PBEsol gives Mn$_2$BaPSb (space group #107) (spins ferromagnetic) a lattice constant a of 3.861 Å, a lattice constant c of 13.72 Å, a density of 6.493 g/cm³ and a mean distance to the nearest neighbour of 2.519 Å.
r2SCAN gives HfZr2Ni4Ge2Si2 (space group Immm) a lattice constant a of 3.868 Å, a lattice constant b of 6.409 Å, a lattice constant c of 12.81 Å, a density of 8.336 g/cm³ and a mean distance to the nearest neighbour of 2.466 Å.
r2SCAN predicts that SnPb$_4$STe$_4$ (space group #166) has a lattice constant a of 4.518 Å, a lattice constant c of 55.27 Å, a density of 7.597 g/cm³ and a mean distance to the nearest neighbour of 3.166 Å.
PBEsol predicts that PuIn$_3$ intermetallic (space group #123) (+2.4% biaxial strain in the (001) plane) (remark: not the ground state) has a lattice constant a of 4.684 Å, a lattice constant c of 4.485 Å, a density of 9.934 g/cm³, a mean distance to the nearest neighbour of 3.242 Å, a shortest distance from In to its first shell of neighbours of 3.242 Å and a longest distance from In to its first shell of neighbours of 3.312 Å. Experiment gives unstrained PuIn3 (partially ordered AuCu3 type, Pm-3m) a density of 9.9 g/cm³ (X-ray).
PBEsol predicts that LaEu2Al6Ge6 (space group P-31m) has a lattice constant a of 7.330 Å, a lattice constant c of 6.954 Å, a density of 5.340 g/cm³ and a mean distance to the nearest neighbour of 2.640 Å.
PBEsol predicts that the chromium platinum antimonide CrPt$_6$Sb (space group #123) has a lattice constant a of 3.937 Å, a lattice constant c of 7.963 Å, a density of 18.09 g/cm³ and a mean distance to the nearest neighbour of 2.749 Å.
r2SCAN gives YCaB$_2$O$_6$ (space group #148) a lattice constant a of 5.018 Å, a lattice constant c of 16.95 Å, a density of 3.323 g/cm³ and a mean distance to the nearest neighbour of 1.561 Å.
r2SCAN predicts that the lead bismuth tantalum oxide Pb$_2$BiTaO$_6$ (space group #123) (at 6 GPa) has a lattice constant a of 4.176 Å, a lattice constant c of 8.383 Å, a density of 10.23 g/cm³, a mean distance to the nearest neighbour of 2.207 Å, a shortest distance from Bi to its first shell of neighbours of 2.088 Å and a longest distance from Bi to its first shell of neighbours of 2.272 Å.
PBEsol predicts that NiSr$_2$TeO$_6$ (space group #71) (spins parallel) has a lattice constant a of 5.578 Å, a lattice constant b of 5.578 Å, a lattice constant c of 7.888 Å, a density of 6.192 g/cm³ and a mean distance to the nearest neighbour of 2.111 Å. Experimentally, NiSr2TeO6 (monoclinic distorted perovskite, C2/m) has a density of 6.15 g/cm³ (X-ray density, X-ray diffraction).
r2SCAN+rVV10 predicts that PbC$_2$O$_4$ (space group #15) (+0.8% biaxial strain in the (010) plane) has a lattice constant a of 10.55 Å, a lattice constant b of 5.264 Å, a lattice constant c of 7.766 Å, a density of 5.405 g/cm³, a mean distance to the nearest neighbour of 1.427 Å and a shortest distance from O to its first shell of neighbours of 1.255 Å.
r2SCAN gives SnGe$_8$C (space group #160) a lattice constant a of 3.945 Å, a lattice constant c of 48.60 Å, a density of 5.412 g/cm³ and a mean distance to the nearest neighbour of 2.346 Å.
HSE06 predicts that the lanthanum bismuth oxide LaBiO$_4$ (space group #15) (-1% uniaxial strain along [010]) has a lattice constant a of 7.431 Å, a lattice constant b of 11.47 Å, a lattice constant c of 5.321 Å, a density of 7.784 g/cm³, a mean distance to the nearest neighbour of 2.103 Å and a shortest distance from Bi to its first shell of neighbours of 2.017 Å.
HSE06 predicts that the lead cadmium telluride Pb$_4$CdTe$_5$ (space group #139) (+1% biaxial strain in the (001) plane) has a lattice constant a of 4.612 Å, a lattice constant c of 31.91 Å, a density of 7.726 g/cm³, a mean distance to the nearest neighbour of 3.100 Å, a shortest distance from Cd to its first shell of neighbours of 2.981 Å and a longest distance from Cd to its first shell of neighbours of 3.261 Å.
r2SCAN predicts that Ta$_5$Mn$_4$Ni intermetallic (space group #123) (at 12 GPa) has a lattice constant a of 3.009 Å, a lattice constant c of 14.99 Å, a density of 14.47 g/cm³, a mean distance to the nearest neighbour of 2.597 Å, a shortest distance from Ta to its first shell of neighbours of 2.586 Å and a longest distance from Ta to its first shell of neighbours of 2.613 Å.
HSE06+D3 gives C$_6$H$_8$B$_2$O$_4$ (space group #2) (+1.2% biaxial strain in the (010) plane) a lattice constant a of 4.976 Å, a lattice constant b of 5.197 Å, a lattice constant c of 7.348 Å, a density of 1.523 g/cm³, a mean distance to the nearest neighbour of 1.102 Å and a shortest distance from B to its first shell of neighbours of 1.364 Å. Experimentally, C6H8B2O4 (P-1) has a = 4.989, b = 5.305, c = 7.368 Å (293 K, X-ray diffraction, on the paper's own axes).
r2SCAN predicts that the copper cobalt iodide Cu$_2$CoI$_4$ (space group #42) (+0.75% biaxial strain in the (001) plane) has a lattice constant a of 8.620 Å, a lattice constant b of 8.623 Å, a lattice constant c of 11.68 Å, a density of 5.306 g/cm³, a mean distance to the nearest neighbour of 2.595 Å and a shortest distance from Cu to its first shell of neighbours of 2.608 Å.
r2SCAN gives SrZn3Ga (space group I4mm) a lattice constant a of 4.350 Å, a lattice constant c of 10.61 Å, a density of 5.848 g/cm³ and a mean distance to the nearest neighbour of 2.719 Å.
HSE06 gives the scandium sulfide Sc$_2$S$_3$ (space group #70) a lattice constant a of 7.417 Å, a lattice constant b of 10.41 Å, a lattice constant c of 22.09 Å, a density of 2.898 g/cm³, a mean distance to the nearest neighbour of 2.554 Å and a shortest distance from Sc to its first shell of neighbours of 2.551 Å. When it is measured, the density is 2.91 g/cm³ (orthorhombic, 298 K).
r2SCAN gives the yttrium molybdenum oxide Y$_5$Mo$_2$O$_{12}$ (space group #12) (-1.5% uniaxial strain along [100]) a lattice constant a of 12.08 Å, a lattice constant b of 5.736 Å, a lattice constant c of 7.545 Å, a density of 5.524 g/cm³, a mean distance to the nearest neighbour of 2.105 Å and a shortest distance from Mo to its first shell of neighbours of 1.909 Å. Experiment gives Y5Mo2O12 (C2/m) a = 12.238, b = 5.718, c = 7.484 Å (single crystal, single-crystal X-ray diffraction, on the paper's own axes).
r2SCAN gives GeSi$_3$C$_3$Sn (space group #156) a lattice constant a of 3.380 Å, a lattice constant c of 22.77 Å, a density of 4.595 g/cm³, a mean distance to the nearest neighbour of 1.992 Å, a shortest distance from Sn to its first shell of neighbours of 2.117 Å and a longest distance from Sn to its first shell of neighbours of 2.220 Å.
HSE06 predicts that anticotunnite Li$_2$O (at 16 GPa) has a lattice constant a of 4.831 Å, a lattice constant b of 2.935 Å, a lattice constant c of 5.547 Å, a density of 2.523 g/cm³, a mean distance to the nearest neighbour of 1.862 Å and a shortest distance from O to its first shell of neighbours of 1.843 Å. In experiments on Li2O (CaF2 type, Fm-3m) at ambient pressure, the density is 2.013 g/cm³.
HSE06 predicts that the magnesium lead tin telluride MgPbSnTe$_3$ (space group #156) (+1.5% uniaxial strain along [0001]) has a lattice constant a of 4.417 Å, a lattice constant c of 11.06 Å, a density of 6.515 g/cm³, a mean distance to the nearest neighbour of 3.100 Å, a shortest distance from Pb to its first shell of neighbours of 3.219 Å and a longest distance from Pb to its first shell of neighbours of 3.281 Å.
r2SCAN predicts that the zirconium iron silicide Zr$_2$FeSi$_2$ (space group #12) (-1.5% uniaxial strain along [001]) has a lattice constant a of 9.843 Å, a lattice constant b of 3.922 Å, a lattice constant c of 9.323 Å, a density of 6.162 g/cm³, a mean distance to the nearest neighbour of 2.454 Å and a shortest distance from Si to its first shell of neighbours of 2.246 Å.
r2SCAN predicts that corundum-type V2O3 (space group R-3c) has a lattice constant a of 4.981 Å, a lattice constant c of 14.04 Å, a density of 4.949 g/cm³ and a mean distance to the nearest neighbour of 1.974 Å. Measurements on it find a = 4.952, c = 14.003 Å (corundum, single crystal, metallic phase) and a density of 4.87 g/cm³ (293 K).